PET-OMat-S (machine-learned potential) run on PdAg3Co2Sn2 (space group Pm) finished: atomic volume = 16.8 Å3/atom
RPBE run on Heusler Co2MnGa (space group Fm-3m) finished: atomic volume = 12.1 Å3/atom
DFT-LDA run on Al1 Ti1 (space group P-6m2), (0001) plane strained biaxially by -2% (remark: without LO-TO splitting) finished: highest optical phonon frequency at Γ = 354 cm-1
r2SCAN meta-GGA run on ordered Sn0.25Ge0.75Se (space group C2/m) finished: E_f = -0.20 eV atom⁻¹
MACE-MPA-0+D3(BJ) (machine-learned potential) run on ordered Mg0.6Zn0.4O (space group R-3m), under uniaxial strain of +3% in the [0001] direction finished: strain energy = 7.345 meV per atom, axial stress under uniaxial loading (tensile positive) = 8.264 GPa
DFT (PBEsol) run on O3 Ti1 Y1 (space group R-3c) finished: ρ = 5.415 g/cm^3, mean nearest-neighbour (NN) spacing = 2.042 Å, unit cell dimension a = 5.530 Å, lattice parameter c = 12.84 Å, mean distance d_avg of the 6 nearest atoms from the Ti site = 1.999 Å
HSE06@PBE run on Al1 O6 Sr2 Ta1 (space group P4/mmm), under uniaxial strain of -1% in the [100] direction finished: calculated Eg = 3.02 eV
optB88-vdW run on Nb1 Sc1 Sn4 (space group I422), (110) plane strained biaxially by -1.5% finished: electronic density of states near the Fermi level (within about 0.2 eV) = 0.733 states/eV per atom
RPBE run on Cl8 Pd1 Pt1 (space group Imm2) finished: atomic volume = 25.1 Å3/atom
DFT-LDA run on ordered Hf0.5Ti0.5Se2 (space group R-3m) finished: electronic density of states near the Fermi level (within about 0.2 eV) = 0.560 states/eV per atom
r2SCAN meta-GGA run on Li1 Na2 O4 Sb1 (space group P-6m2) (remark: doubtful: it includes the strain energy of another functional's geometry) finished: E_f = -1.48 eV atom⁻¹
r2SCAN meta-GGA run on Mg1 S2 (space group P63/mmc) finished: lowest zone-center optical phonon frequency (negative if imaginary) = 39.40 cm-1, average high-frequency dielectric constant = 5.411, polarization-averaged long-wavelength refractive index = 2.326
DFT (PBE) run on La1 Lu3 S4 (space group Pm-3m) finished: ρ = 7.762 g/cm^3, mean nearest-neighbour (NN) spacing = 2.767 Å, unit cell dimension a = 5.534 Å, mean distance d_avg of the 6 nearest atoms from the La site = 2.767 Å
DFT (PBEsol) run on Au1 Pd3 Sn4 (space group C2/m) finished: electronic density of states near the Fermi level (within about 0.2 eV) = 0.453 states/eV per atom
Tersoff (force field) run on alpha-quartz SiO2 (space group P3221) finished: Hill shear modulus = 33.51 GPa, E_Hill = 87.04 GPa, energy relative to the C2221 phase = -25.22 meV per atom [measured: shear modulus 44.3 GPa (295 K, Voigt-Reuss-Hill average of measured elastic constants), Young's modulus 76 GPa (quartz, single crystal, whisker, along whisker axis)]
DFT (PBE) run on La2 N1 P1 (space group R-3m), (0001) plane strained biaxially by -0.5% finished: unit cell dimension a = 3.965 Å, lattice parameter c = 20.00 Å, ρ = 5.905 g/cm^3, mean nearest-neighbour (NN) spacing = 2.778 Å, shortest N–neighbor distance in the first coordination shell = 2.721 Å, maximum first-shell N–neighbour separation r_max = 2.721 Å
MACE-MPA-0 (machine-learned potential) run on Cd2InAlO5 (space group P63/mmc) finished: lowest zone-center optical phonon frequency (negative if imaginary) = 21.41 cm-1
PET-OMat-S (machine-learned potential) run on ordered CdS0.6Te0.4 (space group I-4m2) finished: atomic volume = 29.9 Å3/atom
DFT (PBE) run on Au2 Cu1 Zr6 (space group C2/m), +2.4% [010]/[100] shear strain finished: electronic density of states near the Fermi level (within about 0.2 eV) = 0.590 states/eV per atom, strain energy = 1.969 meV per atom, shear stress τ = 1.239 GPa
DFT-LDA run on ordered Si0.5Sn0.5 (space group P63mc) finished: energy relative to the Pm phase = 0.44 meV per atom
DFT (PBEsol) run on Ca1 O3 Ta1 (space group Pm-3m), under uniaxial strain of -1.5% in the [110] direction finished: electronic density of states near the Fermi level (within about 0.2 eV) = 0.225 states/eV per atom, strain energy = 0.816 meV per atom, axial stress under uniaxial loading (tensile positive) = -1.320 GPa
PET-OMat-S (machine-learned potential) run on Pt2Ni2GeSi3 (space group Pm) (remark: without LO-TO splitting) finished: highest optical phonon frequency at Γ = 387 cm-1
BLYP run on Al2 O6 Pb1 Sn1 (space group R3) (remark: doubtful: it includes the strain energy of another functional's geometry) finished: E_f = -2.11 eV atom⁻¹
DFT (PBE) run on C1 Te1 Zn3 (space group P3m1) finished: atomic volume = 17.2 Å3/atom
PBE+D3(BJ) run on S3 Sn1 Te1 Zr1 (space group P3m1), (0001) plane strained biaxially by -1.5% finished: atomic volume = 23.7 Å3/atom
r2SCAN meta-GGA run on GaAl2P3 (space group Imm2) finished: E_f = -0.67 eV atom⁻¹
r2SCAN meta-GGA run on SiGe (space group Pmna), -2% biaxial strain in the (001) plane finished: unit cell dimension a = 3.847 Å, b-axis length = 7.693 Å, lattice parameter c = 5.625 Å, ρ = 4.019 g/cm^3, mean nearest-neighbour (NN) spacing = 2.361 Å, shortest Si–neighbor distance in the first coordination shell = 2.340 Å
r2SCAN+rVV10 run on La2 O7 Si2 (space group Fd-3m) (remark: without LO-TO splitting) finished: highest optical phonon frequency at Γ = 684 cm-1
r2SCAN meta-GGA run on Al1 La2 O6 Sc1 (space group C2/m) finished: atomic volume = 12.1 Å3/atom
MACE-MPA-0 (machine-learned potential) run on Bi2 Sb1 (space group C2/m) finished: incompressibility = 31 GPa
HSE06@PBE run on Bi2 Se3, 2D form finished: ionisation energy = 6.30 eV
r2SCAN meta-GGA run on Hf1 Si4 Ta3 (space group Pmm2) (remark: doubtful: it includes the strain energy of another functional's geometry) finished: E_f = -0.28 eV atom⁻¹